Calculated properties

ordered EuSe0.5Te0.5 (R-3m)
functional: SevenNet-l3i5 (machine-learned potential)
elastic modulus C44: 28.54 GPa

Zn2SSe (R3m)
functional: CHGNet 0.3.0+D3(BJ) (machine-learned potential)
elastic modulus C44: 12.55 GPa
Poisson's ratio νH in the Hill approximation: 0.418
aggregate compressional wave velocity VP: 4.684 km s⁻¹
aggregate shear-wave velocity VS: 1.760 km s⁻¹
Debye temperature (elastic): 215.3 K

TiHfCN (P4/mmm)
functional: MACE-MPA-0 (machine-learned potential)
elastic modulus C44: 163.8 GPa
Poisson's ratio νH in the Hill approximation: 0.216
aggregate compressional wave velocity VP: 7.472 km s⁻¹
aggregate shear-wave velocity VS: 4.494 km s⁻¹
Debye temperature (elastic): 665.1 K
observed: TiHfCN (alloy, Fm-3m): Poisson's ratio = 0.21 (sound velocity)

B2 RhAl
functional: DFT (LDA)
elastic modulus C44: 125.6 GPa
Poisson's ratio νH in the Hill approximation: 0.296
aggregate compressional wave velocity VP: 6.576 km s⁻¹
aggregate shear-wave velocity VS: 3.542 km s⁻¹
Debye temperature (elastic): 502.4 K

CoNi2Cu intermetallic (P-6m2)
functional: PET-OMat-S (machine-learned potential)
elastic modulus C44: 66.18 GPa
Poisson's ratio νH in the Hill approximation: 0.306
aggregate compressional wave velocity VP: 5.659 km s⁻¹
aggregate shear-wave velocity VS: 2.991 km s⁻¹
Debye temperature (elastic): 447.2 K

wurtzite HgSe
functional: MACE-MPA-0+D3(BJ) (machine-learned potential)
elastic modulus C44: 8.43 GPa
Poisson's ratio νH in the Hill approximation: 0.398
aggregate compressional wave velocity VP: 2.701 km s⁻¹
aggregate shear-wave velocity VS: 1.110 km s⁻¹
Debye temperature (elastic): 120.8 K
observed: HgSe (F-43m): Poisson's ratio = 0.361 (isotropic average of measured elastic constants), Debye temperature = 151 K (from elastic constants, 10 MHz pulse-echo elastic constants)

Sn2Si6C7Ge (P3m1)
functional: MACE-MPA-0 (machine-learned potential)
elastic modulus C44: 43.44 GPa
Poisson's ratio νH in the Hill approximation: 0.302
aggregate compressional wave velocity VP: 6.859 km s⁻¹
aggregate shear-wave velocity VS: 3.651 km s⁻¹
Debye temperature (elastic): 515.0 K

ordered In0.4Ga0.6P (R3m)
functional: PET-OMat-S (machine-learned potential)
elastic modulus C44: 33.90 GPa

Li2AgAl intermetallic (Fm-3m)
functional: DFT (LDA)
elastic modulus C44: 59.97 GPa
Poisson's ratio νH in the Hill approximation: 0.302

ε-TiH2 (I4/mmm)
functional: PET-OMat-S (machine-learned potential)
elastic modulus C44: 1.05 GPa
Poisson's ratio νH in the Hill approximation: 0.465
aggregate compressional wave velocity VP: 6.087 km s⁻¹
aggregate shear-wave velocity VS: 1.555 km s⁻¹
Debye temperature (elastic): 273.9 K

barium lead oxide (Ba4PbO5) (I4/mmm)
functional: SevenNet-0 (machine-learned potential)
elastic modulus C44: 30.16 GPa

wurtzite CdTe
functional: Stillinger-Weber (force field)
elastic modulus C44: 18.20 GPa
Poisson's ratio νH in the Hill approximation: 0.298
aggregate compressional wave velocity VP: 3.437 km s⁻¹
aggregate shear-wave velocity VS: 1.844 km s⁻¹
Debye temperature (elastic): 189.3 K
observed: CdTe (F-43m): Debye temperature = 164 K (from elastic constants); CdTe (zincblende, F-43m): Poisson's ratio = 0.41, longitudinal speed of sound = 3.4 km/s (300 K), transverse speed of sound = 1.7 km/s (300 K)

Sn3SeTe2 (P-3m1), on the lattice of Pb3SeTe2
functional: DFT-PBEsol
elastic modulus C44: 37.87 GPa
Poisson's ratio νH in the Hill approximation: 0.202
aggregate compressional wave velocity VP: 3.418 km s⁻¹
aggregate shear-wave velocity VS: 2.089 km s⁻¹
Debye temperature (elastic): 217.1 K

cadmium tin phosphide (CdSnP2) (R3m)
functional: PET-OMAD-S (machine-learned potential)
elastic modulus C44: 20.53 GPa

indium gallium aluminum oxide (InGaAl2O6) (R3)
functional: SevenNet-0 (machine-learned potential)
elastic modulus C44: 72.84 GPa
Poisson's ratio νH in the Hill approximation: 0.310
aggregate compressional wave velocity VP: 7.426 km s⁻¹
aggregate shear-wave velocity VS: 3.898 km s⁻¹
Debye temperature (elastic): 600.4 K

lithium gold copper antimonide (Li4AuCuSb2) (R3m)
functional: optB88-vdW
elastic modulus C44: 20.84 GPa

strontium zinc oxide (SrZnO2) (P3m1), at 0.5 GPa
functional: CHGNet 0.3.0 (machine-learned potential)
elastic modulus C44: 17.45 GPa
Poisson's ratio νH in the Hill approximation: 0.417
aggregate compressional wave velocity VP: 4.785 km s⁻¹
aggregate shear-wave velocity VS: 1.802 km s⁻¹
Debye temperature (elastic): 236.4 K

HfSiC2 (R3m)
functional: DFT-r2SCAN
remark: doubtful: the cell is unstable against strain in DFT
elastic modulus C44: 2.66 GPa
Poisson's ratio νH in the Hill approximation: 0.398

Mg2Zn3S4Se (R3m)
functional: PET-MAD-S 1.6+D3(BJ) (machine-learned potential)
elastic modulus C44: 21.75 GPa
Poisson's ratio νH in the Hill approximation: 0.327
aggregate compressional wave velocity VP: 5.341 km s⁻¹
aggregate shear-wave velocity VS: 2.707 km s⁻¹
Debye temperature (elastic): 326.9 K

barium lead tin oxide (Ba4PbSn5O15) (P4/mmm)
functional: MACE-MPA-0 (machine-learned potential)
elastic modulus C44: 80.33 GPa
Poisson's ratio νH in the Hill approximation: 0.248
aggregate compressional wave velocity VP: 5.789 km s⁻¹
aggregate shear-wave velocity VS: 3.353 km s⁻¹
Debye temperature (elastic): 454.1 K

MgAs2O6 (P4_2/mnm)
functional: MACE-MPA-0 (machine-learned potential)
elastic modulus C44: 113.1 GPa
Poisson's ratio νH in the Hill approximation: 0.236

ordered Ge1.5Si1.5N4 (R-3m)
functional: PET-OMat-S (machine-learned potential)
elastic modulus C44: 187.0 GPa

ordered MgS0.75Te0.25 (P3m1)
functional: MACE-MPA-0 (machine-learned potential)
elastic modulus C44: 13.79 GPa
Poisson's ratio νH in the Hill approximation: 0.353
aggregate compressional wave velocity VP: 5.126 km s⁻¹
aggregate shear-wave velocity VS: 2.441 km s⁻¹
Debye temperature (elastic): 276.5 K

tin silicide (Sn5Si) (P-3m1)
functional: PET-MAD-S 1.6 (machine-learned potential)
elastic modulus C44: 19.51 GPa
Poisson's ratio νH in the Hill approximation: 0.287
Vickers hardness HV from an empirical formula: 3.292 GPa
aggregate compressional wave velocity VP: 3.724 km s⁻¹
aggregate shear-wave velocity VS: 2.037 km s⁻¹
Debye temperature (elastic): 211.4 K

TaNbCo6 (P4/mmm)
functional: PET-OMat-S (machine-learned potential)
elastic modulus C44: 156.4 GPa
Poisson's ratio νH in the Hill approximation: 0.272
aggregate compressional wave velocity VP: 5.809 km s⁻¹
aggregate shear-wave velocity VS: 3.250 km s⁻¹
Debye temperature (elastic): 469.7 K

Ruddlesden-Popper Ba2ZrO4
functional: PET-MAD-S 1.6 (machine-learned potential)
elastic modulus C44: 50.04 GPa

lead tin cadmium telluride (Pb2SnCd2Te5) (R3m)
functional: PET-MAD-S 1.6 (machine-learned potential)
elastic modulus C44: 21.21 GPa

wurtzite InP (P63mc)
functional: PET-OMat-S (machine-learned potential)
elastic modulus C44: 26.95 GPa

hafnium tantalum carbide (HfTaC2) (P4/mmm)
functional: SevenNet-l3i5 (machine-learned potential)
elastic modulus C44: 142.8 GPa
Poisson's ratio νH in the Hill approximation: 0.253
aggregate compressional wave velocity VP: 6.186 km s⁻¹
aggregate shear-wave velocity VS: 3.557 km s⁻¹
Debye temperature (elastic): 516.0 K

Ca4CBr4 (I4/mmm)
functional: PET-MAD-S 1.6+D3(BJ) (machine-learned potential)
elastic modulus C44: 34.04 GPa
Poisson's ratio νH in the Hill approximation: 0.257
aggregate compressional wave velocity VP: 4.702 km s⁻¹
aggregate shear-wave velocity VS: 2.689 km s⁻¹
Debye temperature (elastic): 306.9 K

Mg3PdNi8 (P-4m2)
functional: SevenNet-l3i5 (machine-learned potential)
elastic modulus C44: 68.39 GPa

Zn3S2Te (P3m1)
functional: SevenNet-0 (machine-learned potential)
elastic modulus C44: 17.91 GPa
Poisson's ratio νH in the Hill approximation: 0.350
aggregate compressional wave velocity VP: 4.347 km s⁻¹
aggregate shear-wave velocity VS: 2.087 km s⁻¹
Debye temperature (elastic): 245.1 K